According to DFT (PBE), B-type scandium sesquioxide (No. 12) (+3% uniaxial strain along [001]) has a theoretical energy band gap of 3.52 eV. When unstrained Sc2O3 (Ia-3) is measured, the band gap is 6.3 eV.

According to DFT-LDA, Ge2SbGaTe5 (No. 156) (-1.5% biaxial strain in the (0001) plane) has an average DOS within approximately ±0.2 eV of the Fermi level of 0.307 states/eV per atom, a strain energy of 2.986 meV per atom and an avg. in-plane stress (+ = tension) of -1.197 GPa.

According to optB86b-vdW, WCoCuAl (No. 25) has a volume per atom of 12.7 A^3/atom.

At the HSEsol level, Ge2Sb2S5 (No. 164) (on the lattice of Ge2Ga2S5) shows a theoretical energy band gap of 0.00 eV.

At the DFT (PBEsol) level, ordered Mg0.2Zn0.8O (No. 12) (-1% biaxial strain in the (001) plane) shows a lowest zone-centre optic mode frequency (negative when imaginary) of 125.4 cm⁻¹, an ε∞ (isotropic average) of 4.878 and a direction-averaged n(0) of 2.209.

According to DFT-LDA, MoSeTe (No. 187) (+1% biaxial strain in the (0001) plane) has a mh* (harmonic average over directions) of 0.917 m_e.

At the rev-vdW-DF2 level, AlBP2 (No. 12) shows an average DOS within approximately ±0.2 eV of the Fermi level of 0.258 states/eV per atom.

According to HSE06@PBE, ordered Ga0.875Al0.125P0.375As0.625 (No. 6) (-2% biaxial strain in the (001) plane) has a theoretical energy band gap of 1.75 eV.

According to HSE06 hybrid DFT, an isolated sheet of ordered Cd0.5Zn0.5Cl2 has a theoretical minimum direct band gap of 5.721 eV.

According to DFT (PBE), ordered GaAs0.8Sb0.2 (No. 8) (remark: doubtful: it includes the strain energy of another functional's geometry) has a formation energy of -0.29 eV atom⁻¹.

According to PET-OMat-S+D3(BJ) (machine-learned potential), Bi3Sb5 (No. 160) (+2.25% shear strain between [0001] and [11-20]) has a strain energy of 1.314 meV per atom and a shear stress of 0.562 GPa.

At the LAK level, TaTiC2 (R-3m) shows an average DOS within approximately ±0.2 eV of the Fermi level of 0.283 states/eV per atom and a mean Fermi velocity ⟨vF⟩ of 7.225 10⁵ m/s.

According to DFT (PBEsol), ordered Al0.5Ga0.5P0.75As0.25 (No. 6) (+1.6% uniaxial strain along [100]) has a mh* (harmonic average over directions) of 0.288 m_e, a strain energy of 2.525 meV per atom and an applied uniaxial stress (σ > 0 for tension) of 2.486 GPa.

According to PBEsol0, MgZn2Te3 (No. 8) (+1% uniaxial strain along [100]) has a theoretical energy band gap of 2.71 eV.

According to DFT (PBEsol), nickel digermanide (No. 164) has a formation energy of -0.09 eV atom⁻¹.

At the MACE-MPA-0 (machine-learned potential) level, YLaAl2O6 (No. 164) (on the lattice of YLuAl2O6) shows a Hill shear modulus of 64.08 GPa, a Hill Young's modulus EH of 174.8 GPa, an elastic stiffness constant C11 of 243.9 GPa, an elastic stiffness constant C12 of 182.7 GPa, an elastic stiffness constant C13 of 190.4 GPa and an elastic stiffness constant C33 of 356.3 GPa.

According to rev-vdW-DF2, titanium monoaluminide (No. 10) has an average DOS within approximately ±0.2 eV of the Fermi level of 0.698 states/eV per atom.

According to DFT-LDA, Pt2Pd3Ge2Si3 (No. 156) has an average DOS within approximately ±0.2 eV of the Fermi level of 0.404 states/eV per atom.

At the DFT (PBE) level, an isolated sheet of WSeTe (-2% biaxial strain in its plane) (remark: without LO-TO splitting) shows an ω_max(Γ) of 279 cm⁻¹.

According to DFT (PBE), LaScAlN3 (P3m1) (on the lattice of YScAlN3) has an average DOS within approximately ±0.2 eV of the Fermi level of 0.062 states/eV per atom.

According to SCAN, Ba2CuWO6 (No. 139) has a theoretical energy band gap of 0.00 eV.

At the DFT (PBE) level, YPdTlO4 (No. 107) shows a volume per atom of 13.5 A^3/atom.

According to DFT-LDA, SnN (No. 225) has a volume per atom of 13.9 A^3/atom.

According to PBE+U, Li4TiFe3O8 (C2/m) has a volume per atom of 9.5 A^3/atom.

According to MACE-MPA-0 (machine-learned potential), ZrPtNi2Si4 (No. 6) has a formation energy of -0.50 eV atom⁻¹.

At the PBE+D3(BJ) level, indium(II) sulfide (No. 12) shows a volume per atom of 22.9 A^3/atom. Experimentally, InS (Pnnm) has a volume of 23.29 Å³/atom (diffraction).

At the PET-OMat-S (machine-learned potential) level, Ru2CoNiAl4 (No. 166) shows a lowest zone-centre optic mode frequency (negative when imaginary) of 139.7 cm⁻¹.

According to HSE06@PBE, antifluorite disodium telluride (+2.4% uniaxial strain along [111], other dimensions held) has a theoretical minimum direct band gap of 2.624 eV.

According to DFT (PBEsol), In3PAsSb (No. 156) (remark: without LO-TO splitting) has an ω_max(Γ) of 300 cm⁻¹.

According to r2SCAN meta-GGA, rhombohedral elemental bismuth has a highest phonon frequency at q = 0 for the cell used in the calculation of 113.5 cm⁻¹.

According to DFT-LDA, zinc-blende aluminum monophosphide has a mh* (harmonic average over directions) of 0.332 m_e.

According to AM05, ThSbTe (No. 129) has a formation energy of -1.06 eV atom⁻¹.